DFT results

| formula | symmetry | method | remark | result | experiment |
|---|---|---|---|---|---|
| MgGa2Te4 | Ama2 | HSE06 | doubtful: it includes the strain energy of another functional's geometry | ΔE vs. I-42m order 7.566 meV atom⁻¹ | - |
| monoclinic barium bismuthate | C2/m | PBEsol | - | a-axis lattice constant 10.59 Å; unit-cell edge length b 6.126 Å; cell parameter along the c axis 6.188 Å; volumetric mass density 7.992 g cm⁻³; mean nearest-neighbour (NN) spacing 2.257 Å; conventional-cell β 125.3 deg | a = 6.182, b = 6.136, c = 8.663 Å (monoclinic distorted perovskite, ceramic, 300 K, X-ray powder diffraction, on the paper's own axes); BaBiO3 (orthorhombic): density 7.88 g/cm³ |
| La2Fe2CSi2 | C2/m | BEEF-vdW | - | density of states N(E) averaged over approximately EF ± 0.2 eV 0.496 states/eV per atom | - |
| BiSbSe4 | C2/m | HSE12s | - | theoretical band gap Eg 0.00 eV | - |